| Formula | Symmetry | Case | Method | Remark | Result | experiment |
|---|---|---|---|---|---|---|
| Mo2IrNi | P4/mmm | - | BLYP | - | heat of formation -0.16 eV per atom | - |
| ordered Cs1.5Rb0.5S | P-4m2, tetragonal | - | DFT (LDA) | - | average ε_∞ 3.569; long-wavelength index of refraction (isotropic average) 1.889; double refraction (n_e − n_o) 0.000 | - |
| Cs4ZnSb2 | R-3m, rhombohedral | - | DFT-HSE06 | without LO-TO splitting | maximum zone-center phonon frequency (no LO-TO splitting) 274 1/cm | - |
| Ba4P2FBr | P2/m | - | DFT-PBEsol | doubtful | hole effective mass m_h* harmonically averaged over directions 1.857 m_0 | - |
| ZrWMoN2 | Cc, monoclinic | - | MACE-MPA-0 (machine-learned potential) | - | incompressibility 235 GPa | - |
| ordered CoAsSe0.25S0.75 | R3, rhombohedral | - | DFT (LDA) | - | calculated bandgap energy 0.80 eV | - |
| LaPdIn2 | Cmcm, orthorhombic | - | SOGGA | - | cell volume per atom 22.7 Å³/atom | volume 23.24 Å³/atom (diffraction) |
| LaIr2Al3 | P6/mmm, hexagonal | - | DFT-PBEsol | - | calculated bandgap energy 0.00 eV | - |
| MgZn2Al2O6 | R3m, rhombohedral | - | r2SCAN+D3(BJ) | - | average ε_∞ 3.340; long-wavelength index of refraction (isotropic average) 1.827; double refraction (n_e − n_o) 0.009 | - |
| SrCa2Au3 | P4/mmm, tetragonal | on the lattice of SrCa2Zn3 | r2SCAN+SOC | - | calculated bandgap energy 0.00 eV | - |
| Fe2Co | P-3m1, trigonal | +3% biaxial strain in the (0001) plane | DFT-PBEsol | - | net magnetic moment μ 2.30 μB/atom | - |
| Zr2S3Te | P3m1 | - | TPSS | doubtful: it includes the strain energy of another functional's geometry | heat of formation -1.41 eV per atom | - |
| Al4CO4 | Cmc21 | +1% biaxial strain in the (001) plane | DFT-PBEsol | without LO-TO splitting | maximum zone-center phonon frequency (no LO-TO splitting) 879 1/cm | - |
| ordered Mg2NBr0.5I0.5 | R-3m, rhombohedral | - | DFT-HSE06 | - | heat of formation -0.89 eV per atom | - |
| CoCu | P6_3/mmc, hexagonal | - | HSE12 | - | density of states within about 0.4 eV of the Fermi energy 0.334 states/eV per atom; spin polarisation of the electronic states near the Fermi level -35.81 %; largest on-site spin moment 2.177 μB | - |
| K2PdO2 | Immm, orthorhombic | - | DFT-PBEsol | - | lowest optical phonon frequency at Γ (imaginary shown as negative) 99.06 1/cm | - |
| BaCaSbF | P4/nmm, tetragonal | - | DFT-HSE06 | - | lowest optical phonon frequency at Γ (imaginary shown as negative) 40.64 1/cm | - |
| ordered Sr0.5Ca0.5La2InN | I4/mmm, tetragonal | - | DFT-r2SCAN | - | cell volume per atom 26.9 Å³/atom | - |
| ZrVI6 | P-31m | at 2 GPa | rVV10 | not the ground state; without LO-TO splitting | maximum zone-center phonon frequency (no LO-TO splitting) 220 1/cm | - |
| LiYNiSi | F-43m, cubic | - | DFT (LDA) | - | lowest optical phonon frequency at Γ (imaginary shown as negative) 177.6 1/cm | - |
| SrMgS2O8 | P-3m1 | - | DFT-HSE06 | - | ρ_calc 3.189 g/cm^3; average nearest-neighbor distance 1.612 angstrom; cell parameter a 5.107 angstrom; c lattice constant 7.007 angstrom; avg. NN distance at the Sr site (6 neighbors) 2.685 angstrom | - |
| SrSbAsO6 | P312, trigonal | - | DD-PBE0 | - | calculated bandgap energy 6.34 eV | - |
| VTa2Mo | P4/mmm, tetragonal | - | DFT-r2SCAN | - | e-ph resistivity at room temperature (I ∥ ab) 15.36 micro-ohm cm; c-axis electron-phonon resistivity at room temperature 15.68 micro-ohm cm; electron-phonon coupling strength λ 0.824; electronic MFP λ_e (T = 300 K) 3.937 nm | - |
| LiIrTe2 | P-3m1, trigonal | +6.75% shear strain between [11-20] and [1-100] | WC | - | calculated bandgap energy 0.00 eV | - |
| ordered InP0.6As0.2Sb0.2 | Cm, monoclinic | +0.75% biaxial strain in the (001) plane | PET-MAD-S 1.6 (machine-learned potential) | - | lowest optical phonon frequency at Γ (imaginary shown as negative) 46.18 1/cm | - |
| PtAu3 | C2/m | -1.2% biaxial strain in the (001) plane | DFT-r2SCAN | - | d_max from Pt to its first coordination shell 2.904 angstrom; strain perpendicular to the (001) plane 2.057 % | - |
| TaW2B6 | R-3m, rhombohedral | - | DFT-r2SCAN | - | heat of formation -0.28 eV per atom | - |
| MgMoO4 | I41/a | - | DFT-HSE06 | - | heat of formation -2.21 eV per atom | MgMoO4 (C2/m): formation enthalpy -329.9 kcal/mol, or -2.384 eV/atom (298 K) |
| SrPbCu2O2Te2 | P3m1 | - | r2SCAN+rVV10 | without LO-TO splitting | maximum zone-center phonon frequency (no LO-TO splitting) 505 1/cm | - |
| FrTlIBr | P2/m, monoclinic | - | DFT-r2SCAN | - | average ε_∞ 3.424; long-wavelength index of refraction (isotropic average) 1.850 | - |
| MnCo2Al | Fm-3m | - | DFT-r2SCAN | without LO-TO splitting | maximum zone-center phonon frequency (no LO-TO splitting) 356 1/cm | - |
| Li2Mg2TlGaO6 | C2 | - | DD-r2SCANH | - | calculated E_g (direct) 4.633 eV | - |